orthorhombic BeSiN2 [Pna21] by DD-r2SCANH -> Eg^dir − Eg (DD-r2SCANH) 0.17 eV
Pd13Si2 [P-1], (1-21) surface by r2SCAN -> work function φ 5.00 eV
Si2Se3S [C2], (101)-oriented surface by band alignment in G0W0 (on r2SCAN's bands) (remark: about 0.7 eV less on a face of like energy) -> G₀W₀ ionization energy (IE) of the lowest-energy facet 8.01 eV, electron affinity from one-shot GW 4.02 eV
TiPt5Al [P4/mmm], (111) surface by r2SCAN -> work function φ 5.03 eV
Sr7Mg5Cd12As16 (strontium magnesium cadmium arsenide) [P-3m1], element: Mg by a learned potential, harmonic, on a structure that the potential relaxed and DFT didn't -> frequency of the softest zone-centre optic mode with a machine-learning interatomic potential (negative when imaginary) 33 cm⁻¹, highest Γ-point phonon frequency without LO-TO splitting (machine-learning potential) 269 cm⁻¹, minimum phonon frequency over cell-doubling q-points with a machine-learned interatomic potential (negative values denote imaginary frequencies) 12 cm⁻¹, most negative phonon frequency (MLIP, 0 if no imaginary modes) 0 cm⁻¹, highest phonon frequency from a machine-learned interatomic potential 271 cm⁻¹, first moment of the normalised phonon DOS from a machine-learned potential 134 cm⁻¹
PdZn8Cd15Mg8O32 [C2/m] by r2SCANh -> magnetic moment per atom 0.00 μB per atom
Sr2PtO2H2S2 [C2/m] by HSE06 -> theoretical lowest direct bandgap 2.63 eV
portlandite hydrated lime by r2SCAN+rVV10 -> cell volume per atom 10.5 Å3/atom [lab value: volume = 11.04 Å³/atom (diffraction)]